How well do first-principles methods describe C16H12I2 (R-3m)?

Volume. Calculations give 11.13 Å³/atom with r2SCAN+rVV10. In the lab it is 11.92 Å³/atom (294 K, diffraction).